When TiGeP2O [#9] is calculated with r²SCAN, the calculated band-gap energy is 0.9 eV.
We ran mTASK on ordered NbOI0.5Br1.5 [#1] (+3% [010] uniaxial strain) and found that its calculated band-gap energy is 1.3 eV.
When ZrMoSiGe [Pmm2] (on the lattice of TiMoSiGe) is calculated with HSE06, the calculated band-gap energy is 0.0 eV.
When NaVI3 [P63/mmc] is calculated with PBEsol+SOC (remark: not the ground state), the calculated band-gap energy is 0.3 eV.
When Cs2PtF4Cl2 [#139] (+1% [001] uniaxial strain) is calculated with GGA-PBEsol, the calculated band-gap energy is 2.0 eV.
We ran HSE06 on Sr2HfS4 [I4/mmm] and found that its calculated band-gap energy is 1.4 eV.
We ran DSH+SOC on YInO3 [Pnma] (+3% biaxial strain in the (001) plane) and found that its calculated band-gap energy is 5.1 eV. As measured, unstrained YInO3 (P63cm) has a band gap of 3.8 eV (powder, diffuse reflectance edge).
We ran HSE06 on BeCd2S3 [#156] and found that its calculated band-gap energy is 2.5 eV.